DFT results

| Crystal | Symmetry | lab value | Theory | Result |
|---|---|---|---|---|
| zinc-blende ZnS | F-43m | bulk modulus = 77.6 GPa (zincblende) | r2SCAN+rVV10 | bulk modulus B 81 GPa |
| Ca(OH)2 | P-3m1 | volume = 10.96 Å³/atom (diffraction) | PBE+D3 | mean atomic volume 10.6 A^3/atom |
| orthorhombic MnGeO3 (manganese metagermanate) | Pbca, No. 61 | ordered moment = 4.27 μB (orthopyroxene (enstatite type), for Mn, 4.2 K, first Mn sublattice, neutron diffraction) | vdW-DF2 | μ_spin(Mn) 4.07 μ_B |
| monoclinic CuMnO2 | C2/m, No. 12 | ordered moment = 3.03 μB (for Mn, 4 K, neutron powder diffraction) | r2SCAN+D4 | μ_spin(Mn) 3.26 μ_B |